Sr2NF, (001)-cut slab, thickness of about 13 Å, with substitution of the outermost F by H; HISS+SOC; computed smallest direct gap 2.170 eV
Te2As2S [P-1], sheet, 1 layer; HISS; computed smallest direct gap 1.098 eV
B1 CeN; PBEsol; density of states within about 0.2 eV of the Fermi level 1.214 states/eV per atom; mean Fermi velocity 2.364 10⁵ m/s
orthorhombic TlGeI3 [Pnma, #62]; r2SCAN; lattice constant a 10.43 Å; lattice constant b 4.407 Å; lattice constant c 16.34 Å; vs lab value: a = 10.066, b = 4.414, c = 16.359 Å (experimental cell quoted from ICSD 201144, on the paper's own axes)
LaNbPO [P4/nmm]; PBEsol+DMFT; largest lasting moment of a d shell in the paramagnet 0.190 μB; largest instantaneous moment of a d shell 1.720 μB
tetragonal Ta-Co-Al compound TaCo2Al5 [I4/mmm, #139], neutral V_Ta center, simulation box of 40 atoms; r2SCAN; density of states within about 0.4 eV of the Fermi level 0.299 states/eV per atom
TiMo3S2Se6 [P3m1], Ta substituting for Mo (site 2 of 3), 1 in 12; GFN1-xTB (tight binding) (remark: doubtful: it relaxed to a cell whose proportions differ from the given one's by over 8%); density of states within about 0.4 eV of the Fermi level 0.432 states/eV per atom
Ta-Au compound TaAu, (101)-cut slab, ~8 Å slab cut parallel to the {221} planes of the cubic parent structure; PBEsol; work function 4.4 eV
tetragonal Ba-Y-Ag compound BaY2Ag3(110) slab [P4/mmm, #123], t_film = 7.9 Å; PBEsol; work function 2.9 eV
orthorhombic ordered Rb0.5K0.5C [Pnma, #62]; HSE06; computed smallest direct gap 5.063 eV
orthorhombic Nb-Ru-Cu-Al compound NbRu4CuAl4(010) slab [Amm2, #38], t_film = 8.4 Å; r²SCAN+SOC (remark: doubtful: it includes the strain energy of another functional's geometry); surface energy 2.2 J/m2
AgCdAlTe3 [Cm]; vdW-DF2 (remark: doubtful: it includes the strain energy of another functional's geometry); formation energy -0.4 eV/atom
Ba4ZrTaRu2O12 [R-3m]; r2SCAN; density of states within about 0.4 eV of the Fermi level 0.225 states/eV per atom; spin polarisation near the Fermi level -99.10 %; largest spin moment on one atom 0.950 μB
tetragonal Ru-Pt-Ni-Al compound RuPtNi2Al2 [P4mm, #99], neutral V_Ru center, 24-atom supercell, referenced to the pure elements; PBEsol; formation energy 1.2 eV
MgZn2O3 [P-3m1], (10-10) surface, 7.8 Å film; HSE12s; computed smallest direct gap 2.760 eV; vs lab value: MgZn2O3 (alloy, P63mc): band gap 3.99 eV (film, optical transmission)
orthorhombic IrSi(010) slab, t_film = 9.7 Å; rVV10; work function 5.0 eV; vs lab value: IrSi (Pnma): work function 5.08 eV (photoemission in UHV)
tetragonal tin telluride SnTe3(101) slab [P4/nmm, #129], t_film = 8.3 Å; PBEsol; surface energy 0.3 J/m2
trigonal rubidium rhodium fluoride Rb2RhF6 [P-3m1, #164]; r²SCAN+D3(BJ); net magnetic moment 0.1 μB/atom
Fe3As [P63/mmc], (10-10) surface, 8.7 Å film; optB86b-vdW (remark: doubtful: it includes the strain energy of another functional's geometry); surface energy 1.1 J/m2
tetragonal Ti-Mn-Rh compound TiMnRh2(110) slab [P4/mmm, #123], t_film = 6.5 Å; r2SCAN (remark: doubtful); spin polarisation near the Fermi level 11.94 %
Sn4GeSi7 [P1], Al substituting for Sn (site 2 of 4), 1 in 12; r2SCAN; substitution energy -0.2 eV
Cu3Au-type Cu3Pd, Cr_Pd center, on 1 of 8 sublattice sites; r²SCAN+rVV10; density of states within about 0.4 eV of the Fermi level 0.361 states/eV per atom; spin polarisation near the Fermi level 5.63 %; net spin moment of the cell 4.602 μB; largest spin moment on one atom 3.599 μB
monoclinic Al5N3As2 [C2, #5]; r2SCAN; mean electron effective mass 0.30 m_e
tetragonal chromium bromide CrBr2(001) slab [P42/mnm, #136], t_film = 7.5 Å; r2SCAN; largest spin moment on one atom 3.798 μB